Calculated properties

At the PET-OMat-S (machine-learned potential) level, silver aluminum telluride [Pmn2$_{1}$] (+1.6% biaxial strain in the (100) plane, other dimensions held) (remark: without LO-TO splitting) shows a highest-frequency Γ mode without LO–TO splitting of 326 cm^-1.

At the DFT-LDA level, silicon tetrafluoride [I$\bar{4}$3m] shows a softest optical mode frequency at q = 0 (negative if unstable) of 201.2 cm^-1.

At the Stillinger-Weber (force field) level, zinc sulfide [P3m1] (+0.8% biaxial strain in the (0001) plane) shows an average volume per atom of 19.9 A^3/atom. In the lab, unstrained ZnS (16-layer polytype, P63mc) shows a volume of 19.78 Å³/atom (diffraction).

At the GW (G0W0 from PBE) level, Ga3P2As [P3m1] (on the lattice of Al3P2As) shows a computed band-gap energy of 1.69 eV.